DFT results

Bi2Si2O7 (C2); r2SCAN; volume 15.7 Å3/atom
Cs2MgSn (Cmcm); HSE06; formation energy from the elements -0.18 eV/atom
La4Au3Zn4Si3 (Amm2); r2SCAN; bulk elastic modulus 88 GPa
Ni3O2(PO4) (P-3m1); PBE; shear modulus 68 GPa; modulus of elasticity in tension 177 GPa
RbLiEu2F6 (P4/nmm); PBE; magnetic moment per atom 1.40 μB/atom
K4O3 (P4/mbm); PBE; volume 21.3 Å3/atom
Rb2Be3(CN2)4 (C2); r2SCAN; volume 14.5 Å3/atom
NaTiTaO5 (C2/c); r2SCAN+U; formation energy from the elements -3.06 eV/atom
CaHSI (P6_3mc); r2SCAN; r2SCAN-calculated ε_inf 3.49
Mg2ZrI6 (P3m1), gap: HSE06, wavelength: 589, thickness: 500; PBE with spin-orbit coupling, by independent particles and with the shift to HSE06's gap; ion-clamped dielectric constant (independent-particle approximation, SOC included) 7.52
Ba2Mg17 (R-3m); r2SCAN; mass per unit volume 2.26 g/cm^3; formation energy ΔE_cp relative to the most competing phases -7 meV atom⁻¹; cohesive energy (E_coh) 1.81 eV/atom; total DOS at the Fermi energy 0.51 per eV per atom
Ba2CoTaSe6 (P-3m1); HSE06; calculated minimum direct band gap 0.79 eV
Sr2FeO3Cl (I4mm); r2SCAN+U; volume 17.2 Å3/atom; vs experimental value: Sr2FeO3Cl (P4/nmm): volume = 15.72 Å³/atom (diffraction)
Ga2TeS2 (I4_1md); HSE06; calculated minimum direct band gap 3.17 eV
Sr2MgZnSi2 (Pmc2_1); r2SCAN; magnetic moment per atom 0.00 μB/atom
ZnGaAl6 (Fm-3m); r2SCAN; volume 15.8 Å3/atom
RbNaMn2As2 (P4/nmm); r2SCAN; magnetic moment per atom 0.00 μB/atom
ordered Na0.25Li0.75Cl (Cmmm); HSEsol; formation energy from the elements -1.96 eV/atom
Rb2Pd3Se4 (Fmmm); r2SCAN+rVV10; mass per unit volume 5.65 g/cm^3; formation energy ΔE_cp relative to the most competing phases -57 meV atom⁻¹; cohesive energy (E_coh) 3.68 eV/atom
ZrTiSi (P-62m); PBE; magnetic moment per atom 0.00 μB/atom
VMoB4 (R3m); PBE; formation energy from the elements -0.55 eV/atom
LiNbO3-type LiReO3; HSE06; electronic band gap at the HSE06 level 0.39 eV
NaGaH4 (sodium gallium hydride) (Cmcm); r2SCAN; mass per unit volume 1.96 g/cm^3; formation energy ΔE_cp relative to the most competing phases 6 meV atom⁻¹; cohesive energy (E_coh) 2.37 eV/atom
Cu(NO3)2 (copper(II) nitrate) (C2/c); PBEsol; mass per unit volume 2.10 g/cm^3